Computed values

When a substitutional carbon impurity at the nitrogen site (CN) (3-fold site) in hexagonal ditungsten trinitride [P6_3/mmc, No. 194] (substitution level 1/24) is calculated with r2SCAN+rVV10, the lattice parameter a is 2.894 Å, the cell length c is 15.36 Å, the ⟨dNN⟩ (dopant site, 3-fold coordination) is 2.026 Å and the atomic volume change ΔΩ/Ω0 is 0.202 %.
We ran r2SCAN+D3(BJ) on Ge substituting for Ta in M-YTaO4 [C2/c] (1 in 4) and found that its theoretical widest gap in the density of states around EF is 4.667 eV and its theoretical energy separation between the highest filled and lowest empty states is 0.000 eV. In the lab, undoped YTaO4 (C2/c) shows a band gap of 5.0 eV (transmittance).
When a substitutional nitrogen impurity at the oxygen site (NO) (4-fold site) in orthorhombic silver potassium carbonate [Ibca, No. 73] (substitution level 1/12) is calculated with PBEsol, the total spin moment ms of the cell is 1 μB and the maximum spin magnetic moment on a single atom is 0.300 μB.
We ran HISS on a substitutional niobium impurity at the titanium site (NbTi) in orthorhombic TiNi2Cu [Pmmn, No. 59] (substitution level 1/8) and found that its average DOS within approximately ±0.4 eV of the Fermi level is 0.326 states/eV per atom.
We ran PET-OMAD-S (machine-learned potential) on orthorhombic KNaPdSe2 [Cmc2_1, No. 36] and found that its average volume per atom is 24.6 Å³/atom.
When the (100) monoclinic Sn2MnTe4 surface [C2/m, No. 12] (20.3 Å thin film) is calculated with PBEsol, the average DOS within approximately ±0.2 eV of the Fermi level is 0.481 states/eV per atom, the DOS spin polarization near EF is 28.77 % and the maximum spin magnetic moment on a single atom is 3.752 μB.
We ran HSE06 on the (001) monoclinic Zr2NiGe2 surface [C2/m, No. 12] (8.5 Å thin film) and found that its theoretical electronic band gap is 0.00 eV.
When tetragonal LaRhPdGa2 [P4/nmm, No. 129] is calculated with HSE06, the theoretical electronic band gap is 0.00 eV.
When a substitutional boron impurity at the silicon site (BSi) (site 3 of 4) in monoclinic silicon(IV) oxide [P2_1/c, No. 14] (substitution level 1/16) is calculated with r2SCAN+D3(BJ) (remark: doubtful: it includes the strain energy of another functional's geometry), the substitution energy is 4.69 eV.
We ran vdW-DF3-opt2 on the (001) cubic titanium(IV) selenide surface [Fd-3m, No. 227] (5.0 Å thin film) and found that its theoretical minimum direct band gap is 0.617 eV. As measured, TiSe2 (P-3c1) has a band gap of 0.11 eV (film, 2 layers, 10 K, ARPES).
When the (100) surface of Fe8Pt [I4/mmm] (4.3 Å film) is calculated with HSE06, the magnetic moment is 2.77 μ_B/atom.
We ran MACE-MPA-0 (machine-learned potential) on rhombohedral Sc2BiS [R-3m, No. 166] (remark: without LO-TO splitting) and found that its top zone-centre optical mode is 280 1/cm.
We ran LDA on rhombohedral CuCo3Ni2S8 [R3m, No. 160] and found that its average DOS within approximately ±0.4 eV of the Fermi level is 0.534 states/eV per atom.
We ran SevenNet-l3i5 (machine-learned potential) on ZrNb4TaGe4 [P4/m] and found that its K0 is 156 GPa.
We ran HSE06 on the (100) monoclinic CaScAuTe3 surface [P2_1/m, No. 11] (7.8 Å thin film) and found that its theoretical electronic band gap is 0.00 eV.
When a neutral Cu vacancy in LiCuAl2Se4 [I-42m] (32-atom cell) is calculated with RS-DDH, the theoretical widest gap in the density of states around EF is 2.310 eV, the theoretical energy separation between the highest filled and lowest empty states is 0.000 eV and the maximum spin magnetic moment on a single atom is 0.172 μB.